[r²SCAN+rVV10] K2FeSbSe4 [P-1]: magnetic moment per atom = 0.0 μ_B/atom
[r²SCAN+rVV10] As2S3 (diarsenic trisulfide) [Cm]: volume = 26 Å³ per atom [measured: As2S3 (P21/c): volume 23.38 Å³/atom (diffraction)]
[GGA-PBE] Pd3In [P63/mmc]: G = 38 GPa, elastic modulus (E) = 104 GPa
[r²SCAN] Ra2MnO4 [Fmm2]: site magnetic moment (max.) = 2.40 Bohr magnetons, saturation magnetization = 0.00 T, energy by which FM order is favored over the best competing order = -2 meV per magnetic atom